Computed values

We ran HSE03 on a nanosheet of SnGeS2Se2 (P2/m, monoclinic) (1L nanosheet) and found that its calculated direct gap E_g,dir is 0.892 eV.

We ran PBEsol on the (10-10) ε-tantalum nitride surface (P-62m, hexagonal) (film thickness 16.5 Å) (remark: doubtful: the k-mesh, or the interpolation on it, may be too coarse) and found that its density of states within about 0.2 eV of the Fermi energy is 0.249 states/eV per atom.

When ZrTiS4 (P2_1/m, monoclinic) is calculated with HSE06, the calculated direct gap E_g,dir is 1.318 eV.

We ran r2SCAN on the (11-20) NiAs-type nickel(II) sulfide surface (film thickness 3.4 Å) and found that its calculated bandgap energy is 0.00 eV. Experiment gives bulk NiS (hexagonal NiAs-type, low-temperature phase, P63/mmc) a band gap of 0.15 eV (single crystal, optical reflectivity).

We ran HSE06@PBE on a nanosheet of HfZr3Se8 (P-3m1, trigonal) (1L nanosheet) and found that its ionisation energy is 5.95 eV.

When a nanosheet of SnPtS4 is calculated with PBE0@PBE, the calculated bandgap energy is 2.77 eV.

We ran PBE on Fe on the Cu site in CuCr2Se4 (I4_1/amd, tetragonal) (1/4 substitution) and found that its a-axis lattice constant is 7.381 Å, its unit-cell parameter c is 10.44 Å, its avg. dopant–NN distance (4 neighbors) is 2.391 Å and its ΔV/V (per-atom volumes) is 0.942 %.

When Sn on the Ti site in Ba2TiNbO6 (P4/mmm, tetragonal) (1/4 substitution) is calculated with PET-OMAD-S (machine-learned potential), the energy of substitution is 4.91 eV.

When the (100) Nb2VN3 surface (Pmn2_1, orthorhombic) (film thickness 7.3 Å) is calculated with PBE, the surface formation energy is 2.81 J/m².

When the (11-20) Al2AsSb surface (R3m, rhombohedral) (film thickness 6.3 Å) is calculated with PBE, the CBM depth below vacuum is 4.94 eV.

When C substituting for N (site 1 of 3) in Sc3In2N5 (C2/m) (6.67% C) is calculated with PBE (remark: doubtful), the total magnetization of the cell is 0.254 μ_B and the maximum atom-resolved spin moment is 0.043 μ_B.

When a slab cut parallel to the (110) plane of boron nitride (BN) (roughly 8 angstroms thick) is calculated with LDA, the calculated bandgap energy is 2.34 eV.

We ran GLLB-SC on a nanosheet of orthorhombic germanium monosulfide (Pnma, orthorhombic) (1L nanosheet) and found that its calculated direct gap E_g,dir is 3.163 eV. Experimentally, bulk GeS (Pnma) has a smallest direct gap of 1.6 eV (single crystal, room-temperature absorption).

We ran PBE on As on the Sn site (next to 3 Ge and 1 Sn) in Sn3Ge2Si (P3m1, trigonal) (1/12 substitution) and found that its density of states within about 0.4 eV of the Fermi energy is 0.139 states/eV per atom.

We ran PBE+D3(BJ) on a nanosheet of ZrTiS2Se2 (Pm, monoclinic) (2-layer) and found that its energy of cleavage is 0.51 J/m².

We ran PBE on the (11-20) MgInAlO4 surface (R3m, rhombohedral) (film thickness 4.9 Å) and found that its calculated bandgap energy is 1.74 eV.